formula; symmetry; case; theory; remark; result; expt.
Pb2HfTiO6; R3m; +1.5% biaxial strain in the (11-20) plane; r2SCANh; -; calculated minimum direct band gap 4.026 eV; -
Hf3NbO8; Amm2, no. 38; -; WC; -; average volume per atom 11 Å³ per atom; -
ReMoO5; Cc; -; PBE; doubtful: the average over energy may be far from the value at the Fermi level itself, and can even change the other way; N(E) within ~0.4 eV of EF 0.364 states/eV per atom; -
Ca2BiTaO6; Pmm2; -; SevenNet-0 (machine-learned potential); -; E_form -2.4 eV atom⁻¹; -
zinc-blende NbN; F-43m; -; r2SCAN; -; "N(E) within ~0.2 eV of EF 0.654 states/eV per atom; avg. Fermi velocity vF 3.879 10⁵ m/s; total energy with respect to the P63/mmc structure 447.9 meV per atom"; -
fluorite CdF2; Fm-3m, no. 225; (111) plane strained biaxially by +0.8%; HSE06@PBE; -; calculated bandgap 4.9 eV; unstrained CdF2 (cubic fluorite, Fm-3m): band gap = 8.0 eV
CuPt; P4/mmm; at 4.5 GPa; PBE; -; average volume per atom 14 Å³ per atom; -
CuPt-ordered GaAlAs2; -; under 2 GPa pressure; LDA; -; average volume per atom 22 Å³ per atom; -
CrTi5ZrN7; I4mm, no. 107; sheared by +2.4% between the [001] and [100] axes; PBEsol; -; "N(E) within ~0.4 eV of EF 0.416 states/eV per atom; spin polarisation in the vicinity of the Fermi level 1.48 %; maximum site-projected spin moment 1.880 μ_B; E_strain 2.450 meV per atom; stress in shear 3.385 GPa"; -
Co6ZnGeC2; P4/mmm; -1.6% biaxial strain in the (001) plane; r2SCAN; -; "N(E) within ~0.2 eV of EF 0.601 states/eV per atom; E_strain 7.963 meV per atom; avg. in-plane stress (+ = tension) -7.942 GPa"; -
HfZr2Nb2N5; I4mm, no. 107; under 10 GPa pressure; BLYP; -; N(E) within ~0.2 eV of EF 0.371 states/eV per atom; -
PdAuIn8; C222, no. 21; -; PET-OMat-S (machine-learned potential); -; frequency of the lowest Γ-point optical mode (negative values denote imaginary frequencies) 32.15 cm⁻¹; -
PtSeTe; P3m1, no. 156; -; vdW-DF2; doubtful: it relaxed to a cell whose proportions differ from the given one's by over 8%; average volume per atom 27 Å³ per atom; -
Sb2S3; R-3m, no. 166; (0001) plane strained biaxially by +2.4%; PET-OMat-S+D3(BJ) (machine-learned potential); -; average volume per atom 24 Å³ per atom; unstrained Sb2S3 (Pnma): volume = 24.41 Å³/atom (diffraction)
NiAg; P4/mmm; -; SevenNet-0 (machine-learned potential); -; "polycrystalline shear modulus in the Voigt-Reuss-Hill approximation 45.26 GPa; Hill-averaged Young's modulus 121.5 GPa; elastic modulus C11 245.6 GPa; elastic modulus C12 53.61 GPa; elastic modulus C13 104.1 GPa; elastic modulus C33 153.2 GPa"; -
Pr2LaMn5Ge; Imma, no. 74; -; PBE; -; E_form 0.2 eV atom⁻¹; -